Cr3N (P6_322) was studied in r2SCAN+rVV10, where its density of states within about 0.2 eV of the Fermi level equals 0.880 states/eV per atom.
Within r²SCAN, VNbCSn (P-3m1) is found to have a phonon-limited resistivity at 300 K of 25.5 μΩ cm.
Within AM05+U, ZnGdPtGe2 (I-4m2) (on the lattice of MgGdPtGe2) is found to have a density of states within about 0.2 eV of the Fermi level of 0.204 states/eV per atom, a spin polarisation near the Fermi level of -5.35 % and a largest spin moment on one atom of 6.923 μB.
PbSi3 (P3m1) (on the lattice of SnSi3) was studied in GGA-PBEsol, where its calculated band gap equals 0.00 eV.
TaSi (I4_1/amd) was studied in r²SCAN, where its volume equals 15.3 Å³/atom.
B3N2Sb (P-4m2) was studied in GGA-PBEsol (remark: without LO-TO splitting), where its highest zone-center phonon frequency equals 1108 cm-1.
TlO3Cl (R3m) was studied in r²SCAN (remark: doubtful: two programs disagree under PBEsol), where its lattice constant c equals 8.102 Å. Measurements on it find a = 6.092, c = 8.098 Å (298 K, X-ray powder diffraction).
HCl (Cmc2_1) (at 1 GPa) was studied in PET-OMAD-S+D3(BJ) (machine-learned potential) (remark: without LO-TO splitting), where its highest zone-center phonon frequency equals 2243 cm-1. Measurements on HCl (Cmc21) at ambient pressure find a highest zone-centre phonon of 2748 cm⁻¹ (77 K, vibrational spectroscopy).
Ga2AlBSb4 (P3m1) was studied in vdW-DF3-opt1, where its volume equals 26.1 Å³/atom.
MgHg3S2Te2 (Amm2) was studied in PET-OMAD-S (machine-learned potential), where its shear modulus (Hill average) equals 9.85 GPa, its Young's modulus (Hill average) equals 27.58 GPa, its Poisson's ratio (Hill average) equals 0.400, its longitudinal speed of sound in a polycrystal equals 2.969 km/s, its transverse speed of sound in a polycrystal equals 1.210 km/s and its elastic Debye temperature equals 132.5 K.
Ru (+3% uniaxial strain along [11-20]) was studied in r²SCAN, where its lowest optical phonon at the zone centre (negative if imaginary) equals 191.8 cm⁻¹.
MgY3N (Pm-3m) (on the lattice of MgSc3N) was studied in WC, where its density of states within about 0.2 eV of the Fermi level equals 0.799 states/eV per atom.